TaAs [F-43m] by PBE → N(E) within ~0.2 eV of E_F 1.124 states/eV per atom
Sn2GeSi [Pmm2] by PBE+SOC (remark: doubtful) → N(E) within ~0.2 eV of E_F 0.063 states/eV per atom
Co2Ir [I4/mmm], on the lattice of Co2Cu by LDA → N(E) within ~0.2 eV of E_F 1.348 states/eV per atom, Fermi-surface average of v_F 3.370 10⁵ m/s, spin polarization ratio near the Fermi energy -2.59 %, largest local magnetic moment (spin contribution) 1.309 Bohr magnetons
bcc Fe by PBE → N(E) within ~0.2 eV of E_F 0.960 states/eV per atom, Fermi-surface average of v_F 3.958 10⁵ m/s, spin polarization ratio near the Fermi energy 47.48 %, largest local magnetic moment (spin contribution) 2.234 Bohr magnetons [experimental value: ordered moment = 2.2 μB (bcc, for Fe, 0 K, neutron diffraction)]
Ir4Cd [R-3m], +1.5% biaxial strain in the (0001) plane, other dimensions held by PBEsol → N(E) within ~0.2 eV of E_F 0.938 states/eV per atom, energy relative to the unstrained structure 14.47 meV per atom, average in-plane stress (σ_xx + σ_yy)/2 (tensile > 0) 10.09 GPa
Mg2AuSn [F-43m] by PBEsol → N(E) within ~0.2 eV of E_F 0.493 states/eV per atom, Fermi-surface average of v_F 9.577 10⁵ m/s
Ti2V2Si3Pd [Pm] by AM05 → N(E) within ~0.2 eV of E_F 0.739 states/eV per atom
VN [P-6m2], on the lattice of TaN by r2SCAN (remark: doubtful) → N(E) within ~0.2 eV of E_F 0.147 states/eV per atom
TlHg3 [Pm-3m], on the lattice of MgHg3 by vdW-DF-C09 → N(E) within ~0.2 eV of E_F 0.266 states/eV per atom
HfN [P63/mmc], +3% biaxial strain in the (0001) plane, other dimensions held by PBE (remark: doubtful: the k-mesh, or the interpolation on it, may be too coarse) → N(E) within ~0.2 eV of E_F 0.250 states/eV per atom, Fermi-surface average of v_F 5.155 10⁵ m/s
Fe6ZnGa [P2/m] by LDA → N(E) within ~0.2 eV of E_F 0.636 states/eV per atom, spin polarization ratio near the Fermi energy -11.79 %, largest local magnetic moment (spin contribution) 2.423 Bohr magnetons
LaFeO3 [Pm-3m] by PBE → N(E) within ~0.2 eV of E_F 0.440 states/eV per atom, spin polarization ratio near the Fermi energy -56.66 %, largest local magnetic moment (spin contribution) 2.699 Bohr magnetons [experimental value: LaFeO3 (orthorhombic perovskite, Pnma): ordered moment = 4.6 μB (for Fe)]
PtNiCu2Al4 [Pmm2], +2.25% shear strain between [001] and [010] by PBE → N(E) within ~0.2 eV of E_F 0.247 states/eV per atom, energy relative to the unstrained structure 0.387 meV per atom
Si4GeC2Sn [Pm] by GFN1-xTB (tight binding) → N(E) within ~0.2 eV of E_F 0.309 states/eV per atom
WVS4 [P-6m2], -3% biaxial strain in the (0001) plane, other dimensions held by PBE → N(E) within ~0.2 eV of E_F 0.343 states/eV per atom, spin polarization ratio near the Fermi energy -19.29 %, largest local magnetic moment (spin contribution) 0.680 Bohr magnetons
TaNiSi [F-43m] by WC → N(E) within ~0.2 eV of E_F 0.724 states/eV per atom, Fermi-surface average of v_F 3.844 10⁵ m/s
NaKCoF4 [I4mm] by PBEsol → N(E) within ~0.2 eV of E_F 0.683 states/eV per atom, spin polarization ratio near the Fermi energy -99.87 %, largest local magnetic moment (spin contribution) 2.614 Bohr magnetons
Mn2SeTe [P3m1], on the lattice of Zn2SeTe by PBEsol (remark: doubtful) → N(E) within ~0.2 eV of E_F 0.759 states/eV per atom, spin polarization ratio near the Fermi energy -55.81 %
GaAlNSb [Pmm2] by WC → N(E) within ~0.2 eV of E_F 0.309 states/eV per atom, Fermi-surface average of v_F 7.624 10⁵ m/s
A15 V3Si, +1% biaxial strain in the (001) plane by r2SCAN → N(E) within ~0.2 eV of E_F 1.358 states/eV per atom
ZrSiGe2 [P-4m2] by PBE → N(E) within ~0.2 eV of E_F 0.538 states/eV per atom, Fermi-surface average of v_F 2.928 10⁵ m/s
CdCoO2 [R-3m], +3.6% biaxial strain in the (0001) plane by PBE (remark: doubtful: the average over energy may be far from the value at the Fermi level itself, and can even change the other way) → N(E) within ~0.2 eV of E_F 1.141 states/eV per atom
ZrTiGe2 [P-6m2], started as P3m1 by vdW-DF-cx → N(E) within ~0.2 eV of E_F 0.227 states/eV per atom, ΔE relative to P-6m2 0.31 meV per atom
Nb2CN [R-3m], -0.5% biaxial strain in the (10-10) plane by PBE → N(E) within ~0.2 eV of E_F 0.314 states/eV per atom, Fermi-surface average of v_F 7.405 10⁵ m/s
LaAs [P63/mmc], started as NiAs type by PBEsol (remark: doubtful) → N(E) within ~0.2 eV of E_F 0.144 states/eV per atom
TiNbRu4IrAl3 [Amm2] by LDA (VWN) → N(E) within ~0.2 eV of E_F 0.393 states/eV per atom
CdB4Ga [Pmmm] by PBEsol → N(E) within ~0.2 eV of E_F 0.239 states/eV per atom
TaSnTe4, sheet, +1% biaxial strain in its plane by PBEsol (remark: doubtful) → N(E) within ~0.2 eV of E_F 0.302 states/eV per atom
MgSi3 [P-6m2] by SCAN → N(E) within ~0.2 eV of E_F 0.376 states/eV per atom
NbWSe2Te2 [P-6m2] by rev-vdW-DF2 → N(E) within ~0.2 eV of E_F 0.589 states/eV per atom
CeCuBi [F-43m] by r2SCAN (remark: doubtful) → N(E) within ~0.2 eV of E_F 2.576 states/eV per atom, spin polarization ratio near the Fermi energy 74.10 %
CuAuTe2 [R-3m], on the lattice of CuSbTe2 by WC → N(E) within ~0.2 eV of E_F 0.573 states/eV per atom, Fermi-surface average of v_F 7.533 10⁵ m/s